CdNiSnO4 in Imma / r2SCAN+U / largest spin moment within a sphere: 1.70 μB / best other order less best altermagnet: -8.1 meV per magnetic atom
Mn3O4(OH)2 in C2/m / r2SCAN+U / largest spin moment within a sphere: 3.30 μB
SRO (SrRuO3) in C2221 / DFT-r2SCAN / largest spin moment within a sphere: 0.87 μB / mean spin splitting in the top 1 eV of filled states: 0.013 eV / mean spin splitting in the bottom 1 eV of empty states: 0.003 eV / best other order less best altermagnet: 24 meV per magnetic atom; vs experiment: SrRuO3 (Pnma): ordered moment = 1.4 μB (for Ru, neutron powder diffraction)
MgFe2O5 in Cmcm / r2SCAN+U / largest spin moment within a sphere: 3.26 μB / best other order less best altermagnet: -94 meV per magnetic atom
V12PtAl3 in Pmmm / DFT-r2SCAN / largest spin moment within a sphere: 0.75 μB
NiRuPt2 in Pmmm / DFT-r2SCAN / largest spin moment within a sphere: 1.04 μB
Ti5VGa2 in P-4m2 / DFT-r2SCAN / largest spin moment within a sphere: 1.51 μB
Ti3NbV2(PO4)6 in R3 / r2SCAN+U / largest spin moment within a sphere: 2.33 μB